Calculated properties

Within HSE06 hybrid DFT, Mg2Si (Fm-3m, no. 225) (+1% axial strain in the [111] direction) is found to have a theoretical band gap Eg of 0.55 eV. In the lab, unstrained Mg2Si (Fm-3m) shows a band gap of 0.77 eV (extrapolated to 0 K).
In3BN4 (P-43m, no. 215) (at 9 gigapascals) was studied in DFT (PBEsol), where its theoretical band gap Eg equals 0.00 eV.